Calculated properties

Q: What does SevenNet-0 (machine-learned potential) give for the barium strontium oxide Ba3Sr4O7 (Immm) (-1.2% [001] uniaxial strain)?
A: The volume per atom is 20 A^3/atom.

Q: What does DFT (PBEsol) give for Fe3CoPt2 (P4/mmm)?
A: The volume per atom is 13 A^3/atom.

Q: What does DFT-LDA give for C1 Mg1 N2 (R-3m)?
A: The volume per atom is 10 A^3/atom.

Q: What does r2SCAN+D3(BJ) give for TiNb3S8 (C2/m)?
A: The volume per atom is 19 A^3/atom.

Q: What does PET-OMAD-S (machine-learned potential) give for the Fe-Ga compound FeGa3 (P42/mnm)?
A: The volume per atom is 15 A^3/atom.
Experiment gives it a volume of 16.12 Å³/atom (diffraction).

Task: estimate the optPBE-vdW result for the Mg-Pt-Cu-In compound MgPtCuIn (F-43m).
Answer: volume per atom 17 A^3/atom

Q: What does HSE06 hybrid DFT give for wolframite-type NiMoO4 (P2/c) (-1% biaxial strain in the (010) plane) (remark: not the ground state)?
A: The volume per atom is 10 A^3/atom.

Task: estimate the DFT (PBEsol) result for MgAg4Zn2Ga (P4/mmm).
Answer: volume per atom 16 A^3/atom

Task: estimate the HSE06 hybrid DFT result for MgCu2GeTe4 (I-42m) (+1.5% biaxial strain in the (001) plane).
Answer: volume per atom 29 A^3/atom

Q: What does DFT (PBEsol) give for Al2 Ga1 La3 Y3 Zn3 (Imm2)?
A: The volume per atom is 24 A^3/atom.

Task: estimate the DFT (PBEsol) result for the strontium copper oxide SrCu2O2 (I41/amd) ((001)-plane biaxial strain: +1%).
Answer: volume per atom 15 A^3/atom

Q: What does optB88-vdW give for the Zr-V-W compound ZrV4W (F-43m) (under an applied pressure of 6 GPa)?
A: The volume per atom is 15 A^3/atom.

Task: estimate the r2SCAN meta-GGA result for the cadmium hafnium nitride CdHf3N4 (Pm-3m).
Answer: volume per atom 12 A^3/atom

Task: estimate the PET-OMat-S (machine-learned potential) result for V6GaSb (Pm-3).
Answer: volume per atom 14 A^3/atom

Task: estimate the r2SCAN meta-GGA result for Ba2 Ga4 Se3 Te5 (Pm).
Answer: volume per atom 34 A^3/atom

Task: estimate the HSE06 hybrid DFT result for the Ti-Sn compound Ti2Sn (P63/mmc) ((0001)-plane biaxial strain: +3%).
Answer: volume per atom 19 A^3/atom
When unstrained Ti2Sn (P63/mmc) is measured, the volume is 17.81 Å³/atom (diffraction).

Q: What does HSE06 hybrid DFT give for Ca1 O1 S3 Y2 (Cm)?
A: The volume per atom is 23 A^3/atom.

Q: What does r2SCAN meta-GGA give for B1 CrC ((110)-plane biaxial strain: +1.6%)?
A: The volume per atom is 9 A^3/atom.

Task: estimate the TM result for Ba1 N1 O1 Y1 (P4/mmm).
Answer: volume per atom 18 A^3/atom

Q: What does DFT (PBEsol) give for the tungsten ruthenium silicide WRu3Si2 (P4/mmm)?
A: The volume per atom is 13 A^3/atom.

Task: estimate the SevenNet-0 (machine-learned potential) result for the Fe-Ni-Al compound FeNi3Al4 (P4/mmm).
Answer: volume per atom 12 A^3/atom

Task: estimate the vdW-DF2 result for the cesium lithium zirconium selenide Cs2Li2ZrSe4 (C222).
Answer: volume per atom 34 A^3/atom

Task: estimate the DFT (PBEsol) result for HfNb2N (P4/nmm).
Answer: volume per atom 15 A^3/atom

Task: estimate the HSE06 hybrid DFT result for Cr3Si-type Nb3Rh (-1% [110] uniaxial strain).
Answer: volume per atom 17 A^3/atom
As measured, unstrained Nb3Rh (Pm-3n) has a volume of 16.73 Å³/atom (diffraction).